Simulation summary

compound	symmetry	system	functional	remark	result	experiment
InGa₂AsSb₂	P3m1, #156	-	LDA	-	N(E) within ~0.4 eV of E_F 0.103 states/eV per atom	-
Cr4BC	I422	-	SevenNet-l3i5 (machine-learned potential)	-	V/N 9.2 Å^3/atom	-
Ta₃Nb₃Co₄Cu₂	I4/mmm, #139	-	MACE-MPA-0 (machine-learned potential)	-	speed of sound (shear waves, polycrystal) 2.112 km s⁻¹; Θ_D (elastic) 290.8 K	-
TiPt₂	-	slab model of the (010) surface, ca. 8 Å thick	v2-sregTM	-	electron work function 4.61 eV	-
FePt₄	I4/m, #87	-	HSE	-	total magnetic moment per atom 1.06 μB per atom	-
Cs₂SiF₆	Fm3̄m, #225	-	GGA-PBEsol	-	V/N 19.2 Å^3/atom	volume 19.52 Å³/atom (diffraction)
ScMoO₄F(001) slab	C2/m, #12	film 14.8 angstroms in thickness	HSE	-	surface formation energy 0.37 J/m2	-
Sc4Pd2NiZn	R-3m	neutral Pd vacancy, 32-atom cell, from the pure elements	GGA-PBEsol	-	energy of formation 2.27 eV	-
Ba₄Sr₄Ca₅(100) slab	I4/m, #87	film 14.8 angstroms in thickness	GGA-PBEsol	-	electron work function 2.41 eV	-
In₄P₃As	-	slab model of the (112̄0) surface, ~10 Å slab cut parallel to {110} of the cubic parent structure, with N occupying the outermost As sites	HSEsol	-	calculated minimum direct band gap 1.392 eV	-
WMoSeTe₃	Pmm2, #25	Br atom occupying a Te lattice site (site 1 of 3), sublattice concentration 1/12	r²SCAN	doubtful: it includes the strain energy of another functional's geometry	substitution energy 0.63 eV	-
TiTa₂NbCo₈	Pmm2, #25	neutral Ti antisite on the Ta site (next to 12 Co, 2 Ta and 2 Ti), 24-atom supercell, referenced to the pure elements	r2SCAN+rVV10	doubtful: it includes the strain energy of another functional's geometry	energy of formation -0.36 eV	-
TbIrSi₃	I4mm, #107	Al atom occupying a Si lattice site (5-fold site), sublattice concentration 1/15	GGA-PBEsol	-	substitution energy 0.52 eV	-
β-Co2As2O7	C2/m	(110) surface, 5.0 Å film	HSE	-	calculated band gap E_g 3.77 eV	-
Ba2AuGa3Al4	P-4m2	La substituting for Ba, 1 in 8	GGA-PBEsol	-	N(E) within ~0.4 eV of E_F 0.334 states/eV per atom	-
Sc₂GeSb₂Te₇	P3̄m1, #164	Bi atom occupying a Te lattice site (next to 3 Sc), sublattice concentration 1/21	rVV10	doubtful	substitution energy 1.92 eV	-
Co₄ZnGa₃(112̄0) slab	R3̄m, #166	film 8.0 angstroms in thickness	HSE	doubtful: it includes the strain energy of another functional's geometry	surface formation energy 2.08 J/m2	-
BaLa2FeS5	I4/mcm	neutral Ba vacancy, 36-atom cell	vdW-DF2	-	net magnetic moment of the simulation cell (spin only) 18 μB; largest on-site spin moment 3.265 μB	-
NaSrAs(110) slab	F4̄3m, #216	film 12.6 angstroms in thickness	revTPSS	-	ionisation energy 3.57 eV	-
WZ AlAs	-	-	HSE	-	m_e* 0.30 mₑ	AlAs (zincblende, F-43m): electron mass 0.35 m_e (X minimum)
Sr2Pd2Ag	P4/mbm	(100) surface, 18.5 Å film	GGA-PBEsol	-	surface formation energy 0.81 J/m2	-
Ag₂SnTiS₄(110) slab	Pmn2₁, #31	film 10.5 angstroms in thickness	LDA	doubtful: it includes the strain energy of another functional's geometry	surface formation energy 0.23 J/m2	-
Ca₂Pd₂Si	Fdd2, #43	neutral Si antisite on the Pd site, 30-atom host supercell	r²SCAN	-	N(E) within ~0.4 eV of E_F 0.353 states/eV per atom	-
V	-	slab model of the (111) surface, approximately 8 Å thick, with W on the outermost V sites	rVV10+SOC	-	calculated band gap E_g 0.00 eV	-
FeIr₂(112̄0) slab	P3̄m1, #164	film 6.7 angstroms in thickness	GGA-PBEsol	-	surface formation energy 3.13 J/m2	-
TaRuSi(010) slab	Pnma, #62	film 5.8 angstroms in thickness	HSE	-	calculated band gap E_g 0.00 eV	bulk TaRuSi (Ima2): band gap 0 eV (a metal, no gap)
AgSnSiGeTe₄	P2/m, #10	-	GGA-PBEsol	-	N(E) within ~0.4 eV of E_F 0.386 states/eV per atom; formation energy referenced to the P2/m phases of AgSnGe₂Te₄ and AgSnSi₂Te₄ -1.834 meV atom⁻¹	-
Rh7Sn	Fm-3m	Ge substituting for Sn, 1 in 4	SevenNet-l3i5 (machine-learned potential)	-	substitution energy -0.23 eV	-
Na₂RuF₆	P3̄1m, #162	Cd atom occupying a Na lattice site, sublattice concentration 1/6	GGA-PBEsol	-	substitution energy 2.13 eV	-
La6BiSb3Te2	P-1	neutral La vacancy (next to 3 Sb and 3 Te), 36-atom cell	r²SCAN	-	average outward displacement of the defect's nearest neighbors 0.039 Å; greatest distance moved by any host atom 0.060 Å	-
Pt₅Au₄(110) slab	I4/mmm, #139	film 12.0 angstroms in thickness	HSE	doubtful: it includes the strain energy of another functional's geometry	surface formation energy 1.38 J/m2	-
monazite-type CaSO₄	-	Te atom occupying a S lattice site, sublattice concentration 1/4	revTPSS	doubtful: it includes the strain energy of another functional's geometry	substitution energy 3.37 eV	-